Calculated properties

Compound, Symmetry, Case, expt., Functional, Calculated Eg [eV]
orthorhombic BaSi2, -, -, band gap 1.24 eV (diffuse reflectance), GW (G0W0@r²SCAN), 1.4
Li2Ta2SeS3, P3m1, +0.75% uniaxial strain along [1-100], -, HISS, 1.2
Na2HgSe2, #139, +1.6% equibiaxial strain in (001), -, hybrid DFT (HSE06), 2.0
Zr3Ta2Al, #65, -, -, hybrid DFT (HSE06), 0.0
SrC2-II, #15, -, -, GW (G0W0@r²SCAN), 4.3
AgAlTe2, #115, using the AgGaTe2 cell parameters, "unstrained AgAlTe2 (chalcopyrite, I-42d): band gap 2.27 eV (300 K)", MS2, 1.0
BaPdGe3, #42, -, -, DFT (r2SCAN), 0.0
Pt3Cu2, #166, at 12 GPa, -, hybrid DFT (HSE06), 0.0
Cu2CdTiS4, #121, uniaxial strain ε = -0.5% along [100], -, r²SCAN50, 4.6
Y3InN, #221, +1.5% equibiaxial strain in (001), -, DFT (r2SCAN), 0.0
Cd2Zn3SSe4, #160, -1.5% equibiaxial strain in (11-20), -, TASK, 2.3
WGa2, #63, -, -, hybrid DFT (HSE06), 0.0
Ag2Au4In, Cm, -, -, HISS, 0.0
Mg2Zn2SeTe3, #8, -, -, DD-r²SCANH, 2.7
GeSbTe3, R3m, -0.8% uniaxial strain along [1-100], -, hybrid DFT (HSE06), 0.0
InGaAl2P3Sb, #8, -, -, hybrid DFT (HSE06), 1.6
TaVIr2O8, #71, +0.5% equibiaxial strain in (001), -, hybrid DFT (HSE06), 0.0
Hf4Ga2CN, #164, using the Ti4Ga2CN cell parameters, -, WC, 0.0
GaAl2As3, #119, at 3 GPa, -, DFT (PBEsol), 1.3
Na2ThAs2, P-3m1, -, -, hybrid DFT (HSE06), 1.8
Mg2Cd2HgTe5, Imm2, +1.6% biaxial strain in the (100) plane, -, DFT (r2SCAN), 1.3
Y8Ru2CoNi, #89, -, -, HSE03, 0.0
Li3As, #225, -, -, DFT (PBEsol), 1.2
Cs2BaCl2Br2, I4/mmm, -, -, hybrid DFT (HSE06), 5.4